LDA gives Zr4HfO10 (zirconium hafnium oxide) (space group No. 71) (remark: doubtful: it includes the strain energy of another functional's geometry) an E_form of -3.9 eV per atom. GGA-PBE predicts that Ru2CoNiSi8 (ruthenium cobalt nickel silicide) (space group No. 10) (at a pressure of 3 GPa) has a calculated band gap of 0.0 eV. As measured, KNbO3 (P4mm) has a volume of 12.98 Å³/atom (diffraction). SCAN predicts that KNbO3 (space group P4mm) has a V/N of 13 Å³ per atom. GGA-PBEsol gives GeSi3C (space group Cm) (+1% biaxial strain in the (001) plane) a D(E) averaged from about 0.2 eV below to about 0.2 eV above E_F of 0.047 states/eV per atom, a strain energy of 2.286 meV/atom and a half-trace of the in-plane stress tensor (compression negative) of 2.193 GPa.